Calculated properties

- Ca1 Ge1 N2 (space group R-3m): AM05 hole effective mass m_h* harmonically averaged over directions 0.833 m0
- Cd1 Ti2 (space group I4/mmm), -0.8% (001) biaxial strain: DFT (PBEsol) lowest zone-centre optic mode frequency (negative when imaginary) 107.0 cm^-1, ab-plane electron-phonon resistivity at 300 K 30.35 μΩ-cm, ρ_c (phonon-limited, 300 K) 33.87 μΩ-cm, electron-phonon interaction constant lambda 0.380, electron mean free path (EMFP) at 300 K 7.356 nm
- Ba2 Cl1 Cu1 O2 (space group R-3m), [0001] axis strained uniaxially by +0.5%: PET-MAD-S 1.6 (machine-learned potential) lowest zone-centre optic mode frequency (negative when imaginary) 46.11 cm^-1, average κ_L at 300 K 3.499 W/(m·K), basal-plane (⊥ c) lattice thermal conductivity at T = 300 K 3.951 W/(m·K), lattice contribution to the c-axis thermal conductivity at 300 K 2.594 W/(m·K), directionally averaged lattice thermal conductivity at 300 K without isotope scattering 3.526 W/(m·K)
- Li1 S2 Sc1 (space group R-3m), under an applied pressure of 8 GPa: DFT-LDA computed band gap 0.91 eV
- tetragonal rutile SnO2: DFT (PBEsol) V/N 12.2 A^3/atom; vs measured: volume 11.92 Å³/atom (diffraction)
- wurtzite CdS (space group P63mc): DFT (PBEsol) a 4.130 Å, lattice constant c 6.721 Å, mass density 4.833 g cm⁻³, nearest-neighbor distance averaged over all atoms 2.525 Å, minimum Cd–neighbor distance d_min 2.525 Å; vs measured: a = 4.13, c = 6.74 Å (wurtzite, 300 K), density 4.82 g/cm³ (hexagonal, 298 K)
- Al1 B2 N3 (space group I-4m2): MS2 (remark: doubtful) hole effective mass m_h* harmonically averaged over directions 0.777 m0
- zinc-blende CdSe (space group F-43m): r2SCAN meta-GGA relative energy vs. the wurtzite polymorph 0.07 meV atom⁻¹
- C1 Hf2 N2 Zr1 (space group P3m1): PET-OMat-S (machine-learned potential) ΔE_f -1.58 eV atom⁻¹
- Ag1 Cu2 Ru1 (space group P4/mmm): MACE-MPA-0 (machine-learned potential) (remark: without LO-TO splitting) highest phonon wavenumber at q = 0 (without LO–TO splitting) 208 cm^-1
- Al2 Ga1 N1 P2 (space group P3m1): PET-MAD-S 1.6 (machine-learned potential) lowest zone-centre optic mode frequency (negative when imaginary) 92.85 cm^-1
- ceria (CeO2), under an applied pressure of 2 GPa: HSE06 hybrid DFT computed band gap 3.64 eV; vs measured: CeO2 (fluorite, Fm-3m) at ambient pressure: band gap 3.23 eV (diffuse reflectance)
- Ga1 Li2 Pt1 (space group F-43m): DFT (PBEsol) V/N 13.4 A^3/atom; vs measured: volume 13.97 Å³/atom (diffraction)
- cubic InP (space group F-43m): DFT (PBEsol) average κ_L at 300 K 62.99 W/(m·K), directionally averaged lattice thermal conductivity at 300 K without isotope scattering 63.67 W/(m·K); vs measured: thermal conductivity 0.68 W/(cm K) (300 K, n-type)
- tetragonal perovskite PbTiO3, -2.4% (001) biaxial strain: PBE+U energy difference ΔE with respect to the unstrained lattice 6.043 meV atom⁻¹, average in-plane stress (σ_xx + σ_yy)/2 (tensile > 0) -1.806 GPa
- Al2 Rh1 Ti1 (space group P-6m2): PET-MAD-S 1.6 (machine-learned potential) polycrystalline shear modulus in the Voigt-Reuss-Hill approximation 54.29 GPa, VRH-averaged elastic modulus E 142.2 GPa, single-crystal elastic constant C11 166.0 GPa, single-crystal elastic constant C12 82.86 GPa, single-crystal elastic constant C13 104.0 GPa, single-crystal elastic constant C33 233.8 GPa